Formula  Space group  System  Functional  Remark  Result  experiment
UOS (uranium(IV) oxysulfide)  P4/nmm  (100) face, 5.6 Å slab  PBEsol  -  net magnetization 0.66 Bohr magnetons per atom  -
GeTiV  I4/mmm  neutral N interstitial, vs. pure elements, 30 atoms/cell  PBEsol  -  E$_{form}$ -2.55 eV  -
ordered GeS$_{0.5}$Se$_{0.5}$  P2$_{1}$/c  nanosheet, thickness of 2 layers  HSE06  -  calculated energy band gap 1.88 eV  bulk GeS0.5Se0.5 (alloy, Pnma): band gap = 1.38 eV (polarised absorption and photoreflectance)
ordered Mg$_{0.5}$Cd$_{0.5}$Se$_{0.5}$Te$_{0.5}$  Cc  neutral vacancy on the Se sublattice, vs. pure elements, 32 atoms/cell  PET-OMat-S (machine-learned potential)  -  E$_{form}$ 3.15 eV  -
Ge2Si2C  Cm  -  r²SCAN  -  a-axis length 12.07 Å; b lattice parameter 3.620 Å; c-axis length 8.837 Å; crystal density 4.215 g/cm^3; average nearest-neighbor distance 2.071 Å; interaxial angle β in the conventional cell 119.4 degrees  -
AlBaGaSe$_{4}$  Ama2  -  AM05  -  direction-averaged hole mass m$_{h}$ (harmonic mean) 0.677 m₀  -
La$_{2}$P$_{3}$Pd$_{4}$  I$\bar{4}$m2  -  mBEEF  doubtful: it includes the strain energy of another functional's geometry  E$_{f}$ -1.17 eV atom⁻¹  -
MgLaNiAl  Cmc21  -  SevenNet-l3i5 (machine-learned potential)  -  lowest zone-center optical phonon frequency (negative if imaginary) 63.15 cm⁻¹  -
CsLaPbF6  P3  neutral F interstitial, 27-atom cell  optB88-vdW  -  net μ$_{spin}$ per cell 1 μ_B; largest on-site spin moment 0.301 μ_B  -
ordered Mg$_{0.5}$Cd$_{0.5}$Sn$_{4}$Te$_{5}$  P4/m  -  PET-MAD-S 1.6 (machine-learned potential)  -  transverse acoustic velocity v$_{T}$ in polycrystalline form 1.823 km/s; elastic Debye temperature θ$_{D}$ 191.4 K  -
ordered PtSSe$_{0.5}$Te$_{0.5}$  P2/m  neutral antisite S on the Te sublattice, 24 atoms per supercell  rVV10  -  DOS near E$_{F}$ (about ±0.4 eV) 0.240 states/eV per atom  -
ClLuMoO$_{4}$  P$\bar{1}$  -  r²SCAN  -  average volume per atom 16.7 Å³/atom  -